[PBEsol] BaSrRu2O6 [P4/mmm], -1% biaxial strain in the (100) plane (remark: doubtful): electronic DOS in a window of about ±0.2 eV centered on the Fermi energy = 0.557 states/eV per atom, largest local spin magnetic moment μ_spin = 1.079 μB
[r2SCAN] molybdenum manganese boride MoMnB2 [I41md, tetragonal]: net magnetization = 0.63 μ_B/atom
[PW91] Ga4P2SbAs [Cm, monoclinic], (001) biaxial strain, ε = +1.2% (remark: doubtful: the gap is so narrow that the bands may be crossed or inverted): computed Eg^dir = 0.127 eV
[r2SCAN] Cd8S3Se5 [R3m, rhombohedral]: volumetric mass density = 5.232 g/cm^3, mean NN distance = 2.599 angstrom, unit cell dimension a = 4.271 angstrom, lattice parameter c = 83.79 angstrom, mean Cd-site bond distance (CN = 4) = 2.617 angstrom
[HSE06] Sc2In2SeS3Te2, nanosheet (remark: doubtful): electron affinity = 5.11 eV
[PBE] TiSi (titanium monosilicide) [Cmmm, orthorhombic], ε_[001] = -0.8%, uniaxial (remark: without LO-TO splitting): highest Γ-point phonon frequency = 358 cm^-1
[LDA] Li6O2ClBr [P4/mmm, tetragonal]: bulk modulus K = 61 GPa
[PBE] Ga7P4As2Sb [R3m, rhombohedral], ε_[0001] = -1.5%, uniaxial: E_strained − E_unstrained = 2.208 meV/atom, longitudinal stress in uniaxial tension (+) or compression (−) = -1.944 GPa
[PET-OMat-S+D3(BJ) (machine-learned potential)] GaAlAsSb [R3m, rhombohedral] (remark: without LO-TO splitting): highest Γ-point phonon frequency = 362 cm^-1
[PBEsol] lead scandium niobium oxide PbSc2NbO6 [R32, rhombohedral]: formation energy per atom = -2.53 eV per atom
[revPBE] Ca2HfZrO6 [Fm-3m], on the lattice of Sr2HfZrO6: computed Eg^dir = 3.540 eV
[PBE] titanium niobium nitride Ti2Nb3N5 [R-3m, rhombohedral]: cell volume per atom = 10.3 Å3/atom
[PBE0] NaCa2LaTi4O12 [P-42m]: computed Eg^dir = 4.089 eV
[PET-MAD-S 1.6 (machine-learned potential)] rhombohedral elemental antimony, ε_[11-20] = +0.5%, uniaxial: E_strained − E_unstrained = 0.125 meV/atom, longitudinal stress in uniaxial tension (+) or compression (−) = 0.264 GPa
[LDA] 1T-hafnium(IV) sulfide, (0001) biaxial strain, ε = -1%: cell volume per atom = 20.4 Å3/atom
[PET-OMat-S (machine-learned potential)] CoCu2Ni [Cmmm]: formation energy per atom = 0.13 eV per atom
[r2SCAN] Cd4S3Se [C2/m, monoclinic]: mean Cd-site bond distance (CN = 6) = 2.762 angstrom
[PET-OMat-S (machine-learned potential)] scandium indium aluminum nitride Sc2InAlN4 [R-3m, rhombohedral], ε_[0001] = +1%, uniaxial: E_strained − E_unstrained = 1.330 meV/atom, longitudinal stress in uniaxial tension (+) or compression (−) = 3.761 GPa
[LDA] Ga3SeS2 [C2/m, monoclinic]: effective mass of electrons = 0.14 mₑ
[PBEsol] TaWNi6 [P-6m2], -1.6% biaxial strain in the (0001) plane: cell volume per atom = 11.5 Å3/atom
[LDA] strontium lead titanium oxide Sr2PbTiO6 [P4/mmm, tetragonal] (remark: doubtful): direction-averaged hole mass mh (harmonic mean) = 0.516 mₑ
[AM05] ruthenium iridium oxide RuIr3O8 [R-3, rhombohedral] (remark: doubtful: the average over energy may be far from the value at the Fermi level itself, and can even change the other way): electronic DOS in a window of about ±0.4 eV centered on the Fermi energy = 0.578 states/eV per atom
[PBEsol] Si2CGe [Cm, monoclinic], (010) biaxial strain, ε = -1.2% (remark: doubtful): E_strained − E_unstrained = 2.933 meV/atom
[MACE-MPA-0 (machine-learned potential)] Zr2SiO3 [P-6m2, hexagonal] (remark: doubtful: it relaxed to a cell whose proportions differ from the given one's by over 8%): cell volume per atom = 15.8 Å3/atom
[MACE-MPA-0 (machine-learned potential)] NaCl-type silver monochloride, (111) biaxial strain, ε = +2.4% (remark: without LO-TO splitting): highest Γ-point phonon frequency = 86 cm^-1 [observed: unstrained AgCl (Fm-3m): highest zone-centre phonon = 119 cm⁻¹ (25 K, far-infrared reflection)]
[rev-vdW-DF2] SnMgSTe [Pmn21, orthorhombic]: volumetric mass density = 4.676 g/cm^3, mean NN distance = 2.760 angstrom, unit cell dimension a = 4.231 angstrom, b = 10.09 angstrom, lattice parameter c = 5.036 angstrom, mean Mg-site bond distance (CN = 3) = 2.500 angstrom
[GFN1-xTB (tight binding)] GeSi11 [Cm, monoclinic], (001) biaxial strain, ε = +3.6%: E_strained − E_unstrained = 24.55 meV/atom, direction-averaged in-plane stress σip (positive for tension) = 4.648 GPa
[PBE+U] cadmium manganese chloride CdMnCl4, nanosheet, uniaxial strain εyy = +1%, y in-plane and ⊥ shortest lattice vector: effective mass of electrons = 0.47 mₑ
[PET-MAD-S 1.6 (machine-learned potential)] zinc-blende GaSb [F-43m] (remark: without LO-TO splitting): highest Γ-point phonon frequency = 221 cm^-1 [observed: highest zone-centre phonon = 225.6 cm⁻¹ (zinc blende, Raman scattering)]
[PBE] NiAs-type molybdenum mononitride: unit cell dimension a = 2.858 angstrom, lattice parameter c = 5.689 angstrom, volumetric mass density = 9.074 g/cm^3, mean NN distance = 2.178 angstrom, d_min(Mo–first shell) = 2.178 angstrom, longest Mo bond length in the first coordination shell = 2.178 angstrom [observed: MoN (hexagonal): density = 9.18 g/cm³ (theoretical density)]
[PBEsol] Pb2Zn3S4Se [R3m, rhombohedral]: volumetric mass density = 5.471 g/cm^3, mean NN distance = 2.440 angstrom, unit cell dimension a = 3.918 angstrom, lattice parameter c = 56.01 angstrom, mean Pb-site bond distance (CN = 4) = 2.839 angstrom
[rev-vdW-DF2] BN (boron nitride) [F-43m, cubic]: isotropic aggregate VP = 16.02 km s⁻¹, S-wave velocity of the polycrystalline material = 10.53 km s⁻¹, Debye temperature (elastic) = 1898 K [observed: longitudinal speed of sound = 16420 m/s (zincblende, orientational average, from measured elastic moduli), transverse speed of sound = 10780 m/s (zincblende, orientational average, from measured elastic moduli), Debye temperature = 1700 K (zincblende, derived from infrared spectrum, infrared spectroscopy)]